First-principles data

Within PET-OMat-S (machine-learned potential), B1 In1 N2 (P3m1) is found to have an E_f of 0.1 eV per atom.
ordered MnSe0.5Te0.5 (P-4m2) was studied in PBE (remark: not the ground state), where its calculated density equals 4.495 g/cm^3, its mean nearest-neighbour (NN) spacing equals 2.630 Å, its lattice parameter along the a axis equals 4.357 Å, its cell parameter along the c axis equals 6.158 Å and its mean bond length between the Mn site and its 4 nearest neighbours equals 2.670 Å.
Si5 Sn1 (P3m1) was studied in PBE, where its Hill-averaged shear modulus GH equals 48.17 GPa, its aggregate Young's modulus Y (VRH) equals 118.7 GPa, its c11 equals 140.6 GPa, its c12 equals 43.06 GPa, its c13 equals 34.07 GPa and its c33 equals 161.7 GPa.
O4 Ta1 V1 (Cmmm) (uniaxial strain ε = -1.2% along [001]) was studied in PET-OMat-S (machine-learned potential), where its mean atomic volume equals 12 Å3/atom.
Within r2SCAN, Zr2CSn MAX phase (P63/mmc) (biaxial ε∥ = +1.5%, (0001) plane) is found to have a strain perpendicular to the (0001) plane of -0.964 %.
Within GFN1-xTB (tight binding), tungsten(IV) selenide (WSe2) (Pa-3) is found to have a polycrystalline shear wave velocity of 2.420 km s⁻¹ and an elastic Debye temperature θD of 304.6 K. Experimentally, WSe2 (P63/mmc) has a Debye temperature of 235 K (polycrystal, calorimetric, relaxation calorimetry).
Within r2SCAN, Hf2 N4 Ti1 V1 (P4mm) (P = 2 GPa) is found to have a mean atomic volume of 10 Å3/atom.
Within r2SCAN, TaW (Cmmm) (+3% uniaxial strain along [100]) is found to have a mean atomic volume of 17 Å3/atom.